Computed values

hybrid DFT (HSE06) gives Sb substituting for Si in TiSi2O6 [C222] (25% Sb) a calculated widest gap near the Fermi level of 2.643 eV, a calculated gap between filled and empty levels of 1.202 eV and a largest spin moment on one atom of 0.228 μB.
PET-OMat-S (machine-learned potential) gives a free-standing 2D crystal of ordered CoI1.5Cl0.5 an energy of mixing from CoCl2 and CoI2 as such sheets of 22.08 meV/atom.
HSE06@PBE gives a free-standing 2D crystal of WMoS2Se2 [Cm, monoclinic] (1L) a calculated smallest direct gap of 2.289 eV. Experimentally, WMoS2Se2 (alloy, P63/mmc) has an optical gap of 1.74 eV (nanostructure, UV-Vis absorbance).
WC predicts that In at the Sn position (In(Sn)) in ordered Sn0.25Si0.75O2 [Immm, orthorhombic] (1 in every 4 substituted) has a calculated widest gap near the Fermi level of 3.562 eV and a calculated gap between filled and empty levels of 0.000 eV.
DFT (LDA) predicts that neutral Se on the S site (Se(S)) (site 2 of 3) in TiMoS3Se [P3m1, trigonal] (24-atom cell, μ_i = μ_i(pure element)) (remark: doubtful: it includes the strain energy of another functional's geometry) has a formation energy of 0.40 eV.
DFT-PBEsol predicts that KCuMnS2(100) surface [I-4m2, tetragonal] (3.9 Å thick film) has a surface energy of 0.52 J/m2.
r2SCAN+rVV10 gives WMo3Te4SSe3 [Pm, monoclinic] a density of 7.414 g/cm³, a mean distance to the nearest neighbour of 2.563 Å, a lattice constant a of 5.870 Å, a lattice constant b of 3.403 Å, a lattice constant c of 14.03 Å and a β of the conventional cell of 90.42 °.
DFT-PBEsol gives a neutral vacancy on the O sublattice (V(O)) (site 5 of 5) in Y2GeSiO7 [Cm, monoclinic] (33 atoms/cell) a calculated widest gap near the Fermi level of 2.567 eV and a calculated gap between filled and empty levels of 2.567 eV.
hybrid DFT (HSE06) predicts that a free-standing 2D crystal of Ga3P3H2 [R3m, rhombohedral] (1L) (remark: doubtful) has an electron affinity of 1.78 eV.
DFT-PBEsol gives SrCa2Hg3 [P-3m1, trigonal] a formation energy of -0.60 eV/atom.
HSE06@PBE predicts that a neutral vacancy on the N sublattice (V(N)) (site 3 of 4) in AlB3N4 [Pm, monoclinic] (32 atoms/cell) (remark: doubtful) has a calculated widest gap near the Fermi level of 1.188 eV.
PET-OMat-S (machine-learned potential) predicts that the (11-20) surface of Pb2SeTe [R-3m] (6.7 Å film) has a surface energy of 0.45 J/m2.
PW91 gives a neutral vacancy on the Bi sublattice (V(Bi)) in a sheet of BiSbTe3 (20 atoms/cell) (remark: doubtful) a work function of 5.14 eV.
r2SCAN+D4 predicts that In2GaSb3(100) surface [I-4m2, tetragonal] (9.0 Å thick film) (remark: doubtful: it includes the strain energy of another functional's geometry) has a surface energy of 0.56 J/m2.
DFT-PBEsol predicts that ordered CdSe0.5Te0.5(11-20) surface [P3m1, trigonal] (6.7 Å thick film) has an electron affinity of 3.91 eV.
DFT-PBE gives neutral Si on the Ge site (Si(Ge)) (next to 1 Ge, 4 Si and 5 W) in WGeSi [Fmm2, orthorhombic] (27 atoms/cell) a mean outward shift of the defect site's first shell of neighbours of -0.026 Å and a largest shift of a host atom of 0.035 Å.
DFT-PBE predicts that Ge substituting for Sb in a sheet of ScSbSTe2 (14.3% Ge) (remark: doubtful) has a work function of 4.67 eV.
DFT-PBEsol gives WO2 [P21/c, monoclinic] a formation energy of -1.74 eV/atom. When it is measured, the formation enthalpy is -570 kJ/mol (298 K).
DFT (LDA) gives a free-standing 2D crystal of 1T-GeI2 (2-layer-thick film) a calculated band gap of 2.01 eV. In experiments on bulk GeI2 (P-3m1), the band gap is 2.59 eV (optical measurement).
DFT-PBEsol gives the (100) surface of Al3As2Sb [Imm2] (6.2 Å film) an electron affinity of 5.11 eV.
DFT-PBE predicts that HfSnS4(110) surface [Imma, orthorhombic] (7.8 Å thick film) has an ionization energy of 6.21 eV.
DFT (r2SCAN) gives a (001) film of CoAl (about 12 Å thick (on the ordered crystal's own axes)) (remark: doubtful) a work function of 4.47 eV.
DFT-PBEsol predicts that C at the N position (C(N)) in willemite-II Si3N4 (doped with 12.5% carbon) has a calculated widest gap near the Fermi level of 2.554 eV and a calculated gap between filled and empty levels of 0.000 eV. As measured, undoped Si3N4 (amorphous) has a band gap of 5.0 eV (298 K).
DFT-PBEsol predicts that PtCu2 [I4/mmm] has a volume of 12.7 Å³/atom.